| compound | space group | case | experiment | theory | remark | result |
|---|---|---|---|---|---|---|
| AuCu$_2$Zn | - | (110) surface slab, approximately 9 Å in thickness, {101}-oriented with respect to the parent tetragonal axes | - | HSEsol | doubtful | density of states within about 0.2 eV of the Fermi level 0.252 states/eV per atom |
| WCu$_4$Al$_3$ | - | (110) surface slab, thickness ~8 Å, Ir replacing the outermost Al atoms | - | r2SCAN | - | work function 4.80 eV |
| CaSiN2 | Pna21 | C substituting for N (site 1 of 2), 1 in 16 | undoped CaSiN2 (Pbca): optical gap = 4.5 eV (at an unstated temperature, by diffuse reflectance) | HSE06 | - | calculated widest gap near the Fermi level 2.650 eV; calculated gap between filled and empty levels 1.751 eV; net spin moment of the cell 1 μB; largest spin moment on one atom 0.419 μB |
| hexagonal TiVInC | P6$_3$mc, #186 | neutral vacancy on the carbon sublattice, 32-site supercell | - | PBEsol+DMFT | - | largest lasting moment of a d shell in the paramagnet 0.668 μB; largest instantaneous moment of a d shell 1.971 μB |
| Ru$_4$CuAl$_5$ | - | (110) surface slab, film thickness ~9 Å, {310}-oriented with respect to the parent cubic axes, Ir in place of the outermost Ru | - | r2SCAN | - | calculated band gap 0.00 eV |
| orthorhombic Zr$_4$RuRh$_3$ | Amm2, #38 | - | - | r2SCAN+rVV10 | - | formation energy -0.82 eV/atom |
| rhombohedral Al$_5$P$_2$As$_2$Sb | R3m, #160 | bismuth-on-phosphorus substitution (site 1 of 2), on 1 of 8 sublattice sites | - | HSE06 | - | calculated widest gap near the Fermi level 0.832 eV; calculated gap between filled and empty levels 0.832 eV |
| hexagonal CeAgPb | P6$_3$mc, #186 | (10$\bar{1}$0) face, slab thickness = 8.4 Å | - | HSE06 | - | magnetic moment 0.36 μB/atom |
| cubic Sr$_2$ZnSeO$_6$ | Fm$\bar{3}$m, #225 | - | - | BEEF-vdW | - | formation energy -1.82 eV/atom |
| monoclinic Cd$_2$ZnS$_2$Te | Cm, #8 | (010) face, slab thickness = 8.3 Å | - | HSE06 | - | surface energy 0.27 J/m2 |
| scheelite-type BaWO4 | I41/a | Ru substituting for W, 1 in 8 | - | BLYP | doubtful: it includes the strain energy of another functional's geometry | substitution energy 6.21 eV |
| Hg3Zn5S3Se5 | P3m1 | neutral Se vacancy (site 5 of 5), 48-atom cell, from the pure elements | - | TM | doubtful: it includes the strain energy of another functional's geometry | formation energy 3.49 eV |
| LiAuH2 | R-3m | - | - | mTASK | - | electron effective mass 0.16 m_e |
| tetragonal RbAuC$_2$ | P4/mmm, #123 | neutral rubidium self-interstitial, 32-site supercell | - | HSE06 | - | calculated widest gap near the Fermi level 2.842 eV; calculated gap between filled and empty levels 0.000 eV |
| δ-Al$_3$Ni$_2$ | P$\bar{3}$m1, #164 | - | - | r2SCAN+rVV10 | - | density of states within about 0.4 eV of the Fermi level 0.267 states/eV per atom |
| Pb₄SeTeS₂ | Cmmm | - | - | HSE06 | doubtful: it includes the strain energy of another functional's geometry | energy of mixing from Pb4SeTe3 and Pb4SeS3 in the Cmmm structure 41.89 meV/atom |
| FeNiTe | - | Mn substituting for Fe in a sheet, 1 in 8 | - | r2SCAN | doubtful | net spin moment of the cell 27.14 μB |
| rhombohedral ZnAlAsS | R3m, #160 | - | - | LDA | - | hole mass (harmonic mean over directions) 0.256 m_e |
| tetragonal ordered NaBr$_{0.2}$I$_{0.8}$ | I4/mmm, #139 | (110) face, slab thickness = 12.7 Å | - | optPBE-vdW | doubtful: it includes the strain energy of another functional's geometry | surface energy 0.19 J/m2 |
| Sr$_3$PdSn$_3$Bi$_2$ | - | (10$\bar{1}$0) surface slab, approximately 14 Å thick, indexed in the unit cell of the ordered structure | - | WC | - | work function 3.01 eV |
| tetragonal Ag$_2$SbAlTe$_4$ | I$\bar{4}$, #82 | lead-on-silver substitution (site 2 of 2), on 1 of 10 sublattice sites | - | SCAN+rVV10 | - | calculated widest gap near the Fermi level 0.392 eV; calculated gap between filled and empty levels 0.000 eV |
| tetragonal MgScIr$_4$Ga$_2$ | P4/mmm, #123 | neutral gallium on the magnesium site, 32-atom simulation cell, with respect to the elemental phases | - | MS1 | doubtful: it includes the strain energy of another functional's geometry | formation energy -0.39 eV |
| Si2CSn | Fmm2 | (100) surface, 5.5 Å film | - | r2SCAN | - | mean distance to the nearest neighbour 1.941 Å; distance between the film's outermost nuclei 4.408 Å; shortest distance between two atoms 1.788 Å |
| tetragonal NbMoNi$_2$Al$_4$ | P$\bar{4}$m2, #115 | neutral vacancy on the aluminum sublattice (next to 4 Al, 4 Nb and 4 Ni), 32-atom simulation cell, with respect to the elemental phases | - | HSE06 | doubtful: it includes the strain energy of another functional's geometry | formation energy 2.10 eV |
| triclinic Se$_3$S$_5$ | P1, #1 | - | - | TASK | - | calculated band gap 2.04 eV |
| orthorhombic YIr$_2$B$_2$ | Fddd, #70 | (010) face, slab thickness = 9.2 Å | - | HSE12 | - | work function 4.68 eV |
| trigonal CaPdSeO$_6$ | P312, #149 | - | - | MACE-MPA-0 (machine-learned potential) | - | lowest optical phonon at the zone centre (negative if imaginary) 160.0 cm⁻¹ |
| tetragonal AgCuAl$_3$ | I4mm, #107 | - | - | SCAN | doubtful | density of states within about 0.4 eV of the Fermi level 0.321 states/eV per atom |
| triclinic Al$_3$Ga$_2$NP$_4$ | P1, #1 | - | - | MACE-MPA-0+D3(BJ) (machine-learned potential) | - | longitudinal speed of sound in a polycrystal 7.103 km/s; transverse speed of sound in a polycrystal 3.747 km/s; elastic Debye temperature 477.8 K |
| rhombohedral RhCu$_5$ | R32, #155 | neutral vacancy on the copper sublattice (next to 10 Cu and 2 Rh), Cu-rich limit, 24-atom supercell | - | LDA | doubtful: it includes the strain energy of another functional's geometry | formation energy 1.73 eV |
| tetragonal ZrAu$_4$ | I4/mmm, #139 | - | - | r2SCAN | doubtful: a reported test of magnetic order or of stability may not show what is said of it | density 15.83 g/cm³; mean distance to the nearest neighbour 2.876 Å; mean distance from Zr to its 12 nearest neighbours 3.018 Å |
| orthorhombic UReB$_4$ | Cmmm, #65 | (010) face, slab thickness = 4.6 Å | - | N12 | doubtful: it includes the strain energy of another functional's geometry | surface energy 3.24 J/m2 |